r²SCAN gives the 237Np Mössbauer spectrum of RbKNpO4 (space group I4mm) a neptunium isomer shift referenced to NpAl2 of -59 mm/s.
r2SCAN shifted to the HSE06 gap predicts that Th2N3H (space group P3m1) has a n∞ of 2.61, an electronic contribution to the dielectric constant of 6.80, a 589 nm refractive index of 2.75, a birefringence Δn at long wavelengths of 0.018, a refractive-index anisotropy at 589 nm of 0.022 and a direct absorption edge (α = 1 μm⁻¹) of 3.26 eV.
r²SCAN predicts that V2CoRh (space group P4/mmm) has a R at λ = 450 nm of 65 %, a R at λ = 550 nm of 65 %, a R at λ = 633 nm of 65 % and a R at λ = 650 nm of 65 %.
r²SCAN predicts that FeB-type YNi (space group Pnma) has an ε2 at 0.5 eV excluding the intraband (Drude) term of 52, an ε2 at 0.75 eV excluding the intraband (Drude) term of 47, an ε2 at 1 eV excluding the intraband (Drude) term of 38, an ε2 at 1.25 eV excluding the intraband (Drude) term of 34, an ε2 at 1.5 eV excluding the intraband (Drude) term of 27 and an ε2 at 2 eV excluding the intraband (Drude) term of 21.
r²SCAN predicts that MgIn8Sn2 (space group P4/mmm) has an unscreened plasma frequency of 6.12 eV, a r.m.s. Fermi speed of 9.50 ×10⁵ m/s, an electrical resistivity times electron MFP of 13.4 ×10⁻¹⁶ Ω m², an ωp,min of 5.82 eV, a maximum plasma frequency of 6.27 eV and a ρλ product along the best axis of 12.8 ×10⁻¹⁶ Ω m².
r²SCAN predicts that ThIrGa (space group P-62m) has a mean imaginary part of the interband dielectric function from 800 to 2500 nm of 39.
HSE06 gives NaCe3S6 (space group Cmc2_1) a size of the largest magnetic moment inside any cerium atomic sphere of 0.67 Bohr magnetons and a size of the largest magnetic moment inside any sulfur atomic sphere of 0.13 Bohr magnetons.
r2SCAN+rVV10 shifted to the HSE06 gap predicts that Ag3HBr4 (space group P2_1) has a calculated E_onset − Eg of 0.45 eV, a direct absorption edge (α = 10 μm⁻¹) of 4.06 eV, a direct optical absorption coefficient α at λ = 589 nm of 0.00 per μm and a theoretical maximum power conversion efficiency of a 0.5 μm thick solar cell from direct absorption of 7.5 %.
r²SCAN predicts that TiVCrMn (space group P4mm) (remark: metallic, and in good metals electrons carry most of the heat) has a ratio of bulk to shear moduli (K/G) of 1.34, a longitudinal sound velocity of 5.18 km s⁻¹, a shear wave velocity of 3.16 km s⁻¹, a Debye sound velocity vD of 3.49 km s⁻¹, a T_Debye of 433 K and a lower limit of lattice thermal conductivity of 1.1 W/mK.
r2SCAN+rVV10 gives Tl3SeAt (space group R-3m) a ⟨q_Bader⟩(Tl) of 0.46 e, a ⟨q_Bader⟩(Se) of -0.86 e and a ⟨q_Bader⟩(At) of -0.52 e.
r²SCAN predicts that AuInSn (space group Pnma) has a formation enthalpy of -0.19 eV per atom.
r²SCAN predicts that NiInSn (space group F-43m) has a R at λ = 450 nm of 64 %, a R at λ = 550 nm of 63 %, a R at λ = 633 nm of 48 % and a R at λ = 650 nm of 46 %.
r²SCAN gives Mg8Cu2Ag (space group C2/m) an ε′(633 nm) of -29 and an imaginary permittivity ε″ at 633 nm of 22.
r²SCAN gives Ta7In (space group Cmmm) an elastic constant C11 of 246 GPa, an elastic constant C12 of 142 GPa, an elastic constant C13 of 158 GPa, an elastic constant C22 of 260 GPa, an elastic constant C23 of 142 GPa and an elastic constant C33 of 263 GPa.
r2SCAN+rVV10 gives Hg2GaBr (space group P2_1/m) an ε2 at 0.5 eV excluding the intraband (Drude) term of 11, an ε2 at 0.75 eV excluding the intraband (Drude) term of 4.3, an ε2 at 1 eV excluding the intraband (Drude) term of 1.2, an ε2 at 1.25 eV excluding the intraband (Drude) term of 0.43, an ε2 at 1.5 eV excluding the intraband (Drude) term of 1.4 and an ε2 at 2 eV excluding the intraband (Drude) term of 18.
r²SCAN predicts that YRuRhSn (space group F-43m) has a D(EF) with spin-orbit interaction of 0.11 per eV per atom.
r2SCAN+rVV10 gives CH6ClN2NaO2 (space group Pmn2_1) a formation enthalpy of -0.93 eV per atom.
r²SCAN predicts that Sr2Ga7Si (space group P-4m2) has a mean imaginary part of the interband dielectric function from 800 to 2500 nm of 25.
r²SCAN predicts that Sc3TiSb4 (space group Cmmm) has an unscreened plasma frequency of 1.96 eV, a r.m.s. Fermi speed of 3.90 ×10⁵ m/s, an electrical resistivity times electron MFP of 53.2 ×10⁻¹⁶ Ω m², an ωp,min of 1.69 eV, a maximum plasma frequency of 2.22 eV and a ρλ product along the best axis of 39.8 ×10⁻¹⁶ Ω m².
r2SCAN+U gives RbFeCl3 (space group C2/c) an elastic constant C46 of 0.0 GPa.
HSE06 predicts that BaY2NiO5 (space group Immm) has a calculated smallest direct gap of 3.87 eV. In the lab, BaY2NiO5 (Immm) shows a band gap of 2.3 eV (photoemission and inverse photoemission).
r²SCAN gives TiPt9In2 (space group P4/mmm) a partial DOS of Ti 3d states at EF per eV and Ti atom of 0.23, a partial DOS of Pt 5d states at EF per eV and Pt atom of 0.68, a partial DOS of In 5s states at EF per eV and In atom of 0.055 and a partial DOS of In 5p states at EF per eV and In atom of 0.057.
r²SCAN predicts that Ba3AlSb2O9 (space group P-3m1) has a Sb 5p electron count per atom (filled states) of 1.1, a mean energy of the filled antimony 5p states measured from the Fermi level of -7.30 eV, an O 2p electron count per atom (filled states) of 5.1 and a mean energy of the filled oxygen 2p states measured from the Fermi level of -4.73 eV.
r²SCAN gives ordered SrMg2Ga1.5Al0.5 (space group P-4m2) a CIE 1976 lightness of 78, a CIE a* of 2, a b* (CIELAB color) of 1 and a CIE 1976 a,b chroma of 3.
r²SCAN predicts that ordered Sr0.5Ca0.5Zn (space group Amm2) has a CIE 1976 lightness of 85, a CIE a* of 0.00, a b* (CIELAB color) of 7 and a CIE 1976 a,b chroma of 7.
r²SCAN gives Mg3Cu4Ge2 (space group P-62m) an unscreened plasma frequency of 5.52 eV, a r.m.s. Fermi speed of 7.19 ×10⁵ m/s, an electrical resistivity times electron MFP of 12.5 ×10⁻¹⁶ Ω m², an ωp,min of 5.00 eV, a maximum plasma frequency of 6.44 eV and a ρλ product along the best axis of 9.99 ×10⁻¹⁶ Ω m².
r2SCAN+rVV10 gives Sr2MgBiP (space group Cmc2_1) a mh* (∥ a) of 0.18 m_0, a mh* along b of 0.64 m_0 and an effective hole mass along the crystallographic c axis of 1.1 m_0.
r2SCAN+rVV10 predicts that Cu2CdI3Br (space group Cm) has a Cu 3d electron count per atom (filled states) of 9.9, an occupied Cu 3d band center relative to the valence band maximum of -1.18 eV, a Cd 4d electron count per atom (filled states) of 10, an occupied Cd 4d band center relative to the valence band maximum of -9.03 eV, an I 5p electron count per atom (filled states) of 5.5 and an occupied I 5p band center relative to the valence band maximum of -3.20 eV.
r²SCAN gives Ni6Zn5Al (space group P2/m) an incompressibility of 171 GPa.
r²SCAN gives Zr8C3P2N3 (space group P-3m1) a NN Zr–C separation of 2.29 Å, a NN Zr–N separation of 2.30 Å and a NN Zr–P separation of 2.63 Å.
r²SCAN gives CrGa (space group R-3m) (remark: metallic, and in good metals electrons carry most of the heat) a ratio of bulk to shear moduli (K/G) of 1.53, a longitudinal sound velocity of 4.96 km s⁻¹, a shear wave velocity of 2.93 km s⁻¹, a Debye sound velocity vD of 3.25 km s⁻¹, a T_Debye of 393 K and a lower limit of lattice thermal conductivity of 1.0 W/mK.
r²SCAN gives Mo3FeB3 (space group Cmcm) an electric field gradient Vzz at Fe of 1.56 ×10²¹ V/m² and an EFG asymmetry (Fe) of 0.58.